Task: estimate the rVV10 result for NbBSe [R-3m].
Answer: volume 15.4 A^3/atom

Task: estimate the GGA-PBEsol result for Ti₅W₃CN₃ [Imm2] (at 2 GPa).
Answer: volume 12.1 A^3/atom

Task: estimate the vdW-DF3-opt2 result for K₂TeCl₄I₂ [I4/mmm].
Answer: volume 33.0 A^3/atom

Q: What does r²SCAN give for CrRh₂ [Cm]?
A: The volume is 13.0 A^3/atom.

Task: estimate the r²SCAN+D3(BJ) result for C₇H₃ClN₂O₂ [P1̄] (at 3 GPa).
Answer: volume 10.4 A^3/atom
In the lab, C7H3ClN2O2 (P-1) at ambient pressure shows a volume of 12.91 Å³/atom (294 K, diffraction).

Q: What does r²SCAN+D3(BJ)-ATM give for LiLa₂TaO₆ [P2₁/c] (at 6 GPa)?
A: The volume is 12.2 A^3/atom.

Q: What does DFT-LDA give for NiAl₂ [C2/m] (+0.75% biaxial strain in the (100) plane)?
A: The volume is 13.1 A^3/atom.

Task: estimate the PET-OMat-S (machine-learned potential) result for Ba₂MgBi₂ [Cmc2₁] (-0.8% uniaxial strain along [010]).
Answer: volume 41.3 A^3/atom

Task: estimate the r²SCAN+rVV10 result for Ge₂Ga₂S₅ [P3̄m1] (-3.6% biaxial strain in the (0001) plane).
Answer: volume 18.2 A^3/atom

Task: estimate the PET-MAD-S 1.6 (machine-learned potential) result for Cs2Rb2HgSb2 [R-3m] (+1% biaxial strain in the (0001) plane).
Answer: volume 53.4 A^3/atom

Task: estimate the GGA-PBEsol result for Ti₂MoPd [P4/mmm].
Answer: volume 15.3 A^3/atom

Q: What does GGA-PBEsol give for Co₃Al₂ [R3̄m] (-1.6% uniaxial strain along [0001])?
A: The volume is 12.2 A^3/atom.

Q: What does PET-OMAD-S (machine-learned potential) give for Zr₄Ag [C2/m]?
A: The volume is 21.1 A^3/atom.

Q: What does GGA-PBEsol give for Sr₂Au₂PAs [P6̄m2] (+2.4% uniaxial strain along [11-20])?
A: The volume is 23.6 A^3/atom.

Q: What does MS2 give for ScIr₂Ga [Fm3̄m]?
A: The volume is 14.9 A^3/atom.

Task: estimate the GGA-PBEsol result for MnGe₂O₅ [P1̄] (remark: not the ground state).
Answer: volume 10.6 A^3/atom

Q: What does GGA-PBEsol give for Co₆PtNi₂ [P3̄m1]?
A: The volume is 11.1 A^3/atom.

Task: estimate the GGA-PBEsol result for Ba₄CuAgAu₂O₈ [I4/mmm] (at 10 GPa).
Answer: volume 15.5 A^3/atom

Q: What does MACE-MPA-0 (machine-learned potential) give for K₂MgCl₂I₂ [I4/mmm] (at 1 GPa)?
A: The volume is 31.7 A^3/atom.

Q: What does GGA-PBEsol give for ZrTi₂Pt₂NiGe₃ [Cm]?
A: The volume is 17.1 A^3/atom.

Task: estimate the GGA-PBEsol result for VCoSi [P-62m].
Answer: volume 11.7 A^3/atom
In the lab, VCoSi (Pnma) shows a volume of 12.23 Å³/atom (293 K, diffraction).

Task: estimate the PET-OMAD-S (machine-learned potential) result for B₆P₅Sb [Cm].
Answer: volume 12.5 A^3/atom

Q: What does PET-MAD-S 1.6 (machine-learned potential) give for CaLa₃Te₄ [Cmmm]?
A: The volume is 33.3 A^3/atom.

Q: What does GGA-PBEsol give for Fe₂Pd₇ [Fmmm] (spins alternating (010) planes)?
A: The volume is 14.0 A^3/atom.

Task: estimate the GGA-PBEsol result for coesite (SiO₂) (-2.4% uniaxial strain along [001]).
Answer: volume 11.4 A^3/atom
Experiment gives unstrained SiO2 (C2/c) a volume of 12.71 Å³/atom (diffraction).

Task: estimate the GGA-PBEsol result for Pb5ZnSTe5 [P3m1].
Answer: volume 38.7 A^3/atom

Task: estimate the r²SCAN result for Mn₈Sn [I4/mmm] (+2% uniaxial strain along [001]).
Answer: volume 11.6 A^3/atom

Q: What does MACE-MPA-0 (machine-learned potential) give for Au5Ge [R32]?
A: The volume is 18.2 A^3/atom.

Q: What does r²SCAN give for Hf₂GeSiO₈ [P2/m]?
A: The volume is 10.5 A^3/atom.

Q: What does r²SCAN give for Zr2MnIr2CuAl2 [Fmm2]?
A: The volume is 15.2 A^3/atom.

Q: What does r²SCAN+D3(BJ) give for C₇H₅Br₂NO₂ [P1̄] (at 1.5 GPa)?
A: The volume is 11.0 A^3/atom.
Experimentally, C7H5Br2NO2 (P-1) at ambient pressure has a volume of 12.35 Å³/atom (293 K, diffraction).

Q: What does GGA-PBEsol give for Cs2GeClBr3 [Immm] (-3% biaxial strain in the (001) plane)?
A: The volume is 34.4 A^3/atom.